compound & symmetry & system & method & remark & result & expt. \\
\hline
Sb2S2Se & R3m, rhombohedral & As incorporated on the Se sublattice, on 1 of 7 sublattice sites & r2SCAN meta-GGA & - & theoretical max. energy gap near EF 0.437 eV; theoretical gap between the highest occupied and lowest unoccupied levels 0.000 eV & Sb2S2Se (alloy, Pnma): band gap = 1.42 eV (film, optical transmission) \\
NbVO5 & P21/m & - & PBE0 & - & theoretical max. energy gap near EF 4.288 eV; theoretical gap between the highest occupied and lowest unoccupied levels 4.288 eV & - \\
HgZn7S4Te4 & P3m1, trigonal & neutral Cu in an interstitial position, 48 atoms per supercell & HSE06 hybrid DFT & - & theoretical max. energy gap near EF 0.521 eV; theoretical gap between the highest occupied and lowest unoccupied levels 0.000 eV & - \\
CuPN2 & I-42d & Ge substituting for N, 25% Ge & rev-vdW-DF2 & - & theoretical max. energy gap near EF 0.885 eV; theoretical gap between the highest occupied and lowest unoccupied levels 0.000 eV & - \\
BaBOF3 & P2_1/c, monoclinic & Cl incorporated on the F sublattice (site 1 of 3), on 1 of 24 sublattice sites & OFR2 & - & theoretical max. energy gap near EF 6.598 eV; theoretical gap between the highest occupied and lowest unoccupied levels 6.598 eV & - \\
BaH2O7Br2 & C2/c & I substituting for Br, 1 in 4 & DFT (PBEsol) & - & theoretical max. energy gap near EF 3.848 eV; theoretical gap between the highest occupied and lowest unoccupied levels 3.848 eV & - \\
Mg2Cd3Te5 & Cm, monoclinic & - & HSE06 hybrid DFT & - & theoretical max. energy gap near EF 2.130 eV; theoretical gap between the highest occupied and lowest unoccupied levels 2.130 eV & Cd0.6Mg0.4Te (alloy, F-43m): band gap = 2.35 eV (film, 5 K) \\
In2CrMnO6 & P1, triclinic & neutral missing O atom (site 2 of 6), 30 atoms per supercell & HSE06 hybrid DFT & - & theoretical max. energy gap near EF 0.896 eV; theoretical gap between the highest occupied and lowest unoccupied levels 0.896 eV; net μ_spin per cell 21 Bohr magnetons; maximum site-projected spin moment 4.140 Bohr magnetons & - \\
InGaSSe & C2/m, monoclinic & neutral missing Ga atom, 24 atoms per supercell & HSE06+D3(BJ) & - & theoretical max. energy gap near EF 1.164 eV; theoretical gap between the highest occupied and lowest unoccupied levels 0.654 eV; net μ_spin per cell 1 Bohr magnetons; maximum site-projected spin moment 0.430 Bohr magnetons & - \\
tetragonal perovskite BaTiO3 & - & - & HSE06 hybrid DFT & - & theoretical max. energy gap near EF 3.311 eV; theoretical gap between the highest occupied and lowest unoccupied levels 3.311 eV & band gap = 3.3 eV (n-type) \\
Al3N2P & Cm, monoclinic & neutral missing P atom (site 1 of 2), 36 atoms per supercell & HSE06 hybrid DFT & - & theoretical max. energy gap near EF 0.654 eV; theoretical gap between the highest occupied and lowest unoccupied levels 0.654 eV; net μ_spin per cell 1 Bohr magnetons; maximum site-projected spin moment 0.061 Bohr magnetons & - \\
pyrite-type PbO2 & - & Ge incorporated on the Pb sublattice, with 25% germanium & LC-ωPBE & doubtful & theoretical max. energy gap near EF 5.168 eV; theoretical gap between the highest occupied and lowest unoccupied levels 5.168 eV & undoped PbO2 (β, P42/mnm): optical gap = 1.7 eV \\